First-principles data

r²SCAN predicts that ruarsite (AsRuS) has an enthalpy of formation of -0.60 eV/atom.

r²SCAN predicts that NaLi2PdPt2 [P4/mmm] has an enthalpy of formation of -0.37 eV/atom.

r²SCAN+rVV10 gives MoPtS [P4/nmm, No. 129] an enthalpy of formation of -0.44 eV/atom.

r²SCAN+rVV10 gives Cs6CdTe4 [P63mc] an enthalpy of formation of -1.20 eV/atom.

r²SCAN+rVV10 gives S8Ti2W [Pm, No. 6] an enthalpy of formation of -1.07 eV/atom.

r²SCAN predicts that InKSe2 [I-42d, No. 122] has an enthalpy of formation of -1.08 eV/atom.

r²SCAN+rVV10 predicts that AsHgI2Sc [R3m, No. 160] has an enthalpy of formation of -0.74 eV/atom.

LDA gives Ga4Al6Sn [Immm] an enthalpy of formation of 0.04 eV/atom.

r²SCAN+rVV10 gives MoPo2Se2 [P-6m2] an enthalpy of formation of -0.32 eV/atom.

r²SCAN gives FrLaO2 [I-42d, No. 122] an enthalpy of formation of -2.65 eV/atom.

r²SCAN+rVV10 gives NbS6V [P-1, No. 2] an enthalpy of formation of -0.85 eV/atom.

r²SCAN predicts that H3Y2 [P42/mcm, No. 132] has an enthalpy of formation of -0.69 eV/atom.

r²SCAN+U gives Li2CoO2F [R3m] (no spin) an enthalpy of formation of -2.16 eV/atom.

r²SCAN gives Nb2O7Sr2 [Ima2, No. 46] an enthalpy of formation of -3.17 eV/atom.

r²SCAN predicts that tetragonal Si2Sr has an enthalpy of formation of -0.41 eV/atom. Experimentally, Si2Sr (I41/amd) has a formation enthalpy of -120.9 kJ/mol, or -0.4177 eV/atom (298 K, Knudsen effusion mass spectrometry and weight loss).

GGA-PBEsol predicts that Cs2F6NaRh [Fm-3m, No. 225] has an enthalpy of formation of -2.38 eV/atom.

r²SCAN gives O8PbRaW2 [I-4, No. 82] an enthalpy of formation of -2.44 eV/atom.

r²SCAN+rVV10 gives NbPbS2 [P63/mmc, No. 194] an enthalpy of formation of -1.06 eV/atom.

r²SCAN predicts that F3Rh [R-3c, No. 167] has an enthalpy of formation of -1.81 eV/atom. Measurements on it find a formation enthalpy of -143.6 kcal/mol (298 K).

r²SCAN+rVV10 predicts that PbTa [P4/mmm, No. 123] has an enthalpy of formation of 0.13 eV/atom.

r²SCAN+rVV10 gives C7Nb6 [P-3m1, No. 164] an enthalpy of formation of -0.45 eV/atom.

r²SCAN+rVV10 gives Cl6Na2Pt [P21/c, No. 14] an enthalpy of formation of -1.38 eV/atom. In the lab, Cl6Na2Pt (phase not stated) shows a formation enthalpy of -280.9 kcal/mol (298 K).

GGA-PBE gives BFSe [Amm2, No. 38] an enthalpy of formation of -1.26 eV/atom.

HSE06 gives CdO3Si [R-3, No. 148] an enthalpy of formation of -2.07 eV/atom. As measured, CdO3Si (phase not stated) has a formation enthalpy of -1189 kJ/mol (298 K).